hexagonal In2GaAlO6 (P-6m2, No. 187); PBE; lowest ω_opt(Γ) (< 0 if imaginary): 85.35 cm^-1; average electronic part of the relative permittivity: 4.287; polarization-averaged long-wavelength refractive index: 2.071
WHfSe4, freestanding sheet; rSCAN; D(E) averaged from about 0.2 eV below to about 0.2 eV above E_F: 0.417 states/eV per atom
monoclinic WMn3Co4P4 (Pm, No. 6); PBEsol (remark: doubtful: it includes the strain energy of another functional's geometry); formation energy per atom: -0.6 eV/atom
monoclinic ZrWN (Cm, No. 8); PBEsol; formation energy per atom: -0.9 eV/atom
tetragonal WRuGeSi3 (P4mm, No. 99); LDA+SOC; electronic density of states at the Fermi level N(E_F): 0.468 states/eV per atom
VTaSe4 (P-6m2), spins alternating (0001) planes; PBE (remark: doubtful: it includes the strain energy of another functional's geometry); energy relative to the solution obtained from ferromagnetic initial spins: 5.96 meV per V atom
GdY (R-3m); PET-OMat-S (machine-learned potential) (remark: not the ground state); G_H: 15.77 GPa; Young's modulus E in the Hill approximation: 40.90 GPa; elastic stiffness c11: 61.62 GPa; elastic stiffness c12: 23.28 GPa; elastic stiffness c13: 17.10 GPa; elastic stiffness c33: 63.62 GPa
rhombohedral K2TaNbO6 (R3m, No. 160), -0.75% biaxial strain in the (0001) plane; LDA (remark: doubtful); reciprocal of the direction-averaged inverse hole effective mass: 1.393 m0
monoclinic TiSSe (P2/m, No. 10); PBE+D3(BJ); theoretical E_g: 0.0 eV
rhombohedral HfGe4SiN8 (R3m, No. 160), -1.6% biaxial strain in the (10-10) plane; SevenNet-0 (machine-learned potential); cell volume per atom: 10 Å3/atom
rhombohedral ScLaBiFeO6 (R3, No. 146), +1.6% biaxial strain in the (0001) plane; SevenNet-l3i5+D3(BJ) (machine-learned potential); total energy per atom referenced to zero strain: 5.499 meV atom⁻¹; mean in-plane stress σ_∥ (positive = tensile): 4.346 GPa
klockmannite CuSe (P63/mmc), +2% uniaxial strain along [0001]; PBEsol; average strain perpendicular to the loading direction: -0.257 %
rhombohedral Ca2F3Cl (R3m, No. 160), at 4 GPa; PBE (remark: doubtful); reciprocal of the direction-averaged inverse hole effective mass: 1.963 m0
rhombohedral Hf4S7Se (R3m, No. 160); BLYP; electron band mass: 0.35 m0
rhombohedral WSiC2 (R3m, No. 160); PBE; formation energy per atom: 0.3 eV/atom
L12 Pt3In; r2SCAN; cell volume per atom: 16 Å3/atom; vs observed: volume = 15.86 Å³/atom (diffraction)
monoclinic W2TiRuO8 (P2/m, No. 10); PBE; D(E) averaged from about 0.4 eV below to about 0.4 eV above E_F: 0.452 states/eV per atom
rhombohedral RuFe3Si4 (R3, No. 146), +0.5% biaxial strain in the (0001) plane; HSE06 (remark: doubtful: the k-points may have missed a band edge, or a crossing of bands); theoretical E_g: 1.3 eV
Ni3Au3Sn2 (Amm2); PET-OMat-S (machine-learned potential) (remark: doubtful: it relaxed to a cell whose proportions differ from the given one's by over 8%; without LO-TO splitting); top zone-centre optical mode: 261 cm^-1
orthorhombic Hf3ZrCN3 (Pmm2, No. 25), -3% biaxial strain in the (001) plane; PBEsol; unit-cell edge length a: 3.113 angstrom; b-axis lattice constant: 4.390 angstrom; unit-cell edge length c: 6.562 angstrom; density: 12.60 g/cm^3; mean nearest-neighbor separation: 2.196 angstrom; minimum first-shell coordination distance d_min of Zr: 2.196 angstrom
trigonal W2Mo2S3Se5 (P3m1, No. 156), -2% biaxial strain in the (0001) plane; MACE-MPA-0+D3(BJ) (machine-learned potential); total energy per atom referenced to zero strain: 13.12 meV atom⁻¹; mean in-plane stress σ_∥ (positive = tensile): -5.569 GPa
rhombohedral SiGe (R-3m, No. 166); GFN1-xTB (tight binding); G_H: 38.21 GPa; Young's modulus E in the Hill approximation: 98.29 GPa; elastic stiffness c11: 133.0 GPa; elastic stiffness c12: 50.56 GPa; elastic stiffness c13: 45.62 GPa; elastic stiffness c33: 139.3 GPa
tetragonal Hf3CN2 (I4/mmm, No. 139); LDA; D(E) averaged from about 0.2 eV below to about 0.2 eV above E_F: 0.235 states/eV per atom
WMo (Cmmm); PBE; unit-cell edge length a: 3.172 angstrom; b-axis lattice constant: 4.492 angstrom; unit-cell edge length c: 13.45 angstrom; density: 14.54 g/cm^3; mean nearest-neighbor separation: 2.741 angstrom; minimum first-shell coordination distance d_min of Mo: 2.736 angstrom